Simulation summary

LDA predicts that a (010) slab of monoclinic IrPd3 in P2_1/m, No. 11 (5.8 Å film) has a density of states N(E) averaged over approximately EF ± 0.2 eV of 1.832 states/eV per atom.
GGA-PBE predicts that a 2D sheet of rhombohedral ZrSeTe in R3m, No. 160 (1 layer) (remark: doubtful) has an EA of 5.15 eV.
GGA-PBEsol gives a (110) slab of tetragonal ordered Cs0.5K0.5F in P4/mmm, No. 123 (11.4 Å film) an EA of 0.76 eV.
GGA-PBE predicts that a neutral sulfur vacancy defect (v_S) (5-fold site) in hexagonal La4MgOS6 in P6_3mc, No. 186 (24-atom cell, from the pure elements) has a defect formation enthalpy ΔHf of 3.87 eV.
GGA-PBEsol predicts that monoclinic Sn3PtS3Se3Te2 in Pm, No. 6 (remark: doubtful: the cell and its end members may not have kept one structure) has an alloy formation enthalpy from the Pm parent compounds Pt4S3Se3Te2 and Sn4S3Se3Te2 of 13.62 meV/atom.
r²SCAN predicts that a (11-20) slab of hexagonal MoRu in P-6m2, No. 187 (8.2 Å film) has a density of states N(E) averaged over approximately EF ± 0.2 eV of 0.891 states/eV per atom.
GGA-PBEsol gives δ-AuSn in P6_3/mmc, No. 194 an average volume per atom of 22.6 A^3/atom. Measurements on AuSn (P63/mmc) find a volume of 22.35 Å³/atom (diffraction).
PBE+D3(BJ) gives a neutral Nb-on-W antisite (site 2 of 3) in NbW3S4Se4 in P3m1 (36-atom cell, from the pure elements) a defect formation enthalpy ΔHf of -0.80 eV.